DFT results

Ba3SrPt3 (space group R-3), (0001) surface, 12.0 Å film
functional: HSE06 hybrid DFT
work function φ: 2.0 eV

Pd$_7$WAl$_{16}$ (space group Fmmm), dopants close together
functional: HSE03
density of states within about 0.4 eV of the Fermi energy: 0.332 states/eV per atom

LaLuO$_3$(11$\bar{2}$0) surface (space group P6$_3$/mmc), slab thickness = 3.8 Å
functional: HSE06 hybrid DFT
calculated E$_g$ (direct): 4.264 eV
experimental value: LaLuO3 (Pnma): optical gap 5.6 eV (at an unstated temperature, on a single crystal)

TaNbSi (space group Fmmm)
functional: r2SCAN meta-GGA
volume per atom: 16 A^3/atom